DFT results

As measured, V2O5 (Pmmn) has an optical gap of 2.08 eV (orthorhombic Pmmn, powder, 300 K, UV-vis diffuse reflectance).
Task: estimate the PBE0 result for vanadia (space group Pmmn).
Answer: theoretical Eg 4.49 eV

In the lab, GeTe (R3m) shows a density of 6.2 g/cm³.
Task: estimate the r²SCAN+D4 result for germanium(II) telluride (space group Pmc2₁).
Answer: crystallographic density Dx 5.93 g/cc